Ge2OF2 (C2/m), ε_biax = -0.5% in the (001) plane | vdW-DF-cx | computed E_gap: 3.06 eV
NiB (P63/mmc), ε_biax = +1% in the (0001) plane | PBEsol | lowest optical phonon frequency at Γ (imaginary shown as negative): 203.5 cm^-1
Na3AuI4 (R-3m) | PBE+D3(BJ) (remark: without LO-TO splitting) | ω_max(Γ): 201 cm^-1
Ni2Th (P6/mmm), lattice fixed to that of ThCu2 | r2SCAN | lowest optical phonon frequency at Γ (imaginary shown as negative): 78.40 cm^-1
rock-salt LiCl (Fm-3m) | LDA | mean atomic volume: 15.3 Å3/atom; vs measured: volume = 17.00 Å³/atom (diffraction)
ordered Ba0.5Sr0.5PbO3 (P4/mmm) | SevenNet-l3i5 (machine-learned potential) | lowest optical phonon frequency at Γ (imaginary shown as negative): -94.85 cm^-1
WLi4O4 (I4/m) | PET-OMAD-S (machine-learned potential) | mean atomic volume: 10.0 Å3/atom
TaHf2C3 (C2/m), C2/m-ordered, unlike-pair fraction 44% | optB88-vdW | computed E_gap: 0.00 eV
TiGeO4 (Cmmm), ε_biax = +0.5% in the (010) plane | rigid-ion Morse (force field) | mean atomic volume: 10.0 Å3/atom
alpha-Ga, ε_biax = +2.4% in the (100) plane | PBE+rVV10L | computed E_gap: 0.00 eV; vs measured: unstrained Ga (Cmce): band gap = 0 eV (a metal, no gap)
WTiO5 (Pmc21), ε_biax = -1% in the (001) plane | PBE (remark: doubtful) | directionally averaged hole effective mass (harmonic mean): 3.762 m_e
PbSn (R-3m) | PBEsol | N(E) within ~0.2 eV of EF: 0.518 states/eV per atom | avg. Fermi velocity vF: 13.34 10⁵ m/s